DFT results

PET-OMAD-S (machine-learned potential) run on trigonal As1 In2 P1 [P3m1] finished: VRH shear modulus G = 27.11 GPa, VRH-averaged elastic modulus E = 70.49 GPa, c11 = 96.56 GPa, c12 = 44.45 GPa, c13 = 33.85 GPa, c33 = 112.0 GPa
PW91 run on trigonal N2 Nb1 Ta1 [P-3m1] finished: electronic density of states near the Fermi level (within about 0.2 eV) = 0.496 states/eV per atom
DFT-PBEsol run on monoclinic Fe1 Li2 O3 [C2/m] finished: electronic density of states near the Fermi level (within about 0.4 eV) = 0.417 states/eV per atom, largest local magnetic moment (spin contribution) = 1.681 μ_B
DFT-PBEsol run on monoclinic Ga3 N6 Sc2 Y1 [C2] finished: hole effective mass (harmonic mean over directions) = 0.424 m₀
PW91 run on cubic O6 Pb1 Sn2 Sr1 [Fm-3m] (remark: without LO-TO splitting) finished: top zone-centre optical mode = 787 cm⁻¹
DFT-PBE run on zinc blende SiGe [F-43m] finished: VRH shear modulus G = 55.30 GPa, VRH-averaged elastic modulus E = 133.1 GPa, ΔE relative to Imm2 = 5.87 meV per atom
rev-vdW-DF2 run on orthorhombic lead bromide [Cmce], biaxial ε_∥ = -0.5%, (001) plane finished: unit-cell edge length a = 4.438 angstrom, lattice parameter b = 7.484 angstrom, lattice constant c = 13.01 angstrom, crystallographic density D_x = 5.643 g/cm3, ⟨d_NN⟩ = 3.048 angstrom, minimum first-shell coordination distance d_min of Br = 3.048 angstrom; vs observed: unstrained PbBr2 (Pnma): density 6.66 g/cm³ (298 K)
SevenNet-l3i5 (machine-learned potential) run on tetragonal Cs2 Ge1 I6 Sn1 [P4/m] (remark: without LO-TO splitting) finished: top zone-centre optical mode = 126 cm⁻¹
DFT-PBE run on tetragonal Ca1 In1 P2 Rb1 [P-4m2] finished: min. optical phonon freq. at Γ (imag. as negative) = 41.30 cm⁻¹
DFT (LDA) run on hexagonal Cr1 Mo2 N4 V1 [P-6m2], +1.8% shear deformation between [11-20] and [0001] finished: electronic density of states near the Fermi level (within about 0.2 eV) = 0.449 states/eV per atom, strain energy = 2.522 meV per atom, τ = 5.108 GPa
MACE-MPA-0 (machine-learned potential) run on trigonal Cd3 S4 Zn1 [P3m1] finished: V/N = 25 Å3/atom
DFT-PBEsol run on hexagonal titanium monoselenide [P6₃/mmc], biaxial ε_∥ = -2.4%, (0001) plane (remark: without LO-TO splitting) finished: top zone-centre optical mode = 282 cm⁻¹
r2SCAN+rVV10 run on orthorhombic Cu1 O6 Sn2 Zn3 [Pmm2], at p = 6 GPa finished: electronic density of states near the Fermi level (within about 0.4 eV) = 0.157 states/eV per atom
SevenNet-0 (machine-learned potential) run on orthorhombic InS [Pnnm] (remark: doubtful: it relaxed to a cell whose proportions differ from the given one's by over 8%) finished: V/N = 26 Å3/atom; vs observed: volume 23.29 Å³/atom (diffraction)
PET-OMat-S (machine-learned potential) run on cubic C1 In1 La3 [Pm-3m] finished: longitudinal acoustic velocity (polycrystalline average) = 3.994 km s⁻¹, v_t (polycrystal) = 2.368 km s⁻¹, elastic-constant Debye temperature T_D = 254.8 K
PET-OMat-S (machine-learned potential) run on hexagonal Nb5 P6 [P6₃/mcm] finished: bulk modulus B = 116 GPa
GFN1-xTB (tight binding) run on rhombohedral S1 Se1 W1 [R3m], +1.5% biaxial strain parallel to (0001), zero out-of-plane strain (remark: without LO-TO splitting) finished: top zone-centre optical mode = 411 cm⁻¹; vs observed: S1 Se1 W1 (Janus 2H-type monolayer, P3m1): highest zone-centre phonon 423 cm⁻¹ (monolayer, 10 K, Raman)
DFT-r2SCAN run on AuAg3In [R3m], -1.5% biaxial strain in the (0001) plane finished: strain perpendicular to the (0001) plane = 1.886 %
DFT-PBEsol run on rhombohedral C7 Ta6 Zr1 [R-3m], at p = 16 GPa finished: V/N = 11 Å3/atom
r2SCAN+D3(BJ) run on trigonal Hf4 Se10 Zr1 [P-3m1] finished: unit-cell edge length a = 3.752 angstrom, lattice constant c = 30.96 angstrom, crystallographic density D_x = 7.015 g/cm3, ⟨d_NN⟩ = 2.668 angstrom, minimum first-shell coordination distance d_min of Se = 2.664 angstrom, d_max from Se to its first coordination shell = 2.682 angstrom
LAK run on S1 Se5 Sn3, nanosheet finished: hole effective mass (harmonic mean over directions) = 0.436 m₀
DFT-PBEsol run on IrNi3Ge2Si2 [Pm] finished: V/N = 13 Å3/atom
DFT (LDA) run on orthorhombic Br1 Cu1 Hg1 S1 [Pmma], biaxial ε_∥ = +1%, (100) plane finished: calculated direct band gap = 0.826 eV
HSE06@PBE run on AlBNP [P-6m2], +2% biaxial strain in the (0001) plane finished: calculated band-gap energy = 0.5 eV
DFT-r2SCAN run on cubic Fe2 Th1 [Fd-3m], constrained to the ThOs₂ lattice (remark: doubtful) finished: VRH shear modulus G = 41.33 GPa, VRH-averaged elastic modulus E = 103.4 GPa, c11 = 117.9 GPa, c12 = 44.70 GPa, c44 = 44.82 GPa, Poisson's ratio from the Hill-averaged bulk and shear moduli = 0.251
PET-OMat-S (machine-learned potential) run on Ca2MnZnO6 [P4/mmm] finished: min. optical phonon freq. at Γ (imag. as negative) = -70.54 cm⁻¹
DFT-PBE run on rhombohedral In1 N4 Sc1 Y2 [R3m], biaxial ε_∥ = +1%, (11-20) plane finished: strain perpendicular to the (11-20) plane = -0.551 %
DFT-PBEsol run on CrTi2HfN4 [Pmmm], -2% biaxial strain in the (001) plane finished: net spin moment = 0.2 Bohr magnetons per atom
PET-OMat-S+D3(BJ) (machine-learned potential) run on monoclinic Hf1 S1 Se1 [P2/m], biaxial ε_∥ = +1.5%, (100) plane finished: V/N = 24 Å3/atom
PET-OMat-S (machine-learned potential) run on monoclinic Ni1 Pd1 Si2 [P2₁], at p = 8 GPa finished: V/N = 12 Å3/atom
DFT-PBEsol run on indium nitride, -1.5% [0001] uniaxial strain, lateral dimensions fixed finished: min. optical phonon freq. at Γ (imag. as negative) = 83.57 cm⁻¹
DFT (LDA) run on monoclinic Mo2 S3 Se1 [Cm] finished: V/N = 18 Å3/atom